Simulation summary

DFT-r2SCAN predicts that B2 NiAl (Pm-3m) has a V/N of 11.7 Å³ per atom. In experiments on NiAl (Pm-3m), the volume is 11.96 Å³/atom (diffraction).

DFT-PBEsol gives FePSe (P2_1/c, #14) (ε = +1.5% along [001], all other strain components zero) (remark: doubtful: the gap is so narrow that the bands may be inverted) a hole effective mass (harmonic mean over directions) of 0.926 m_e.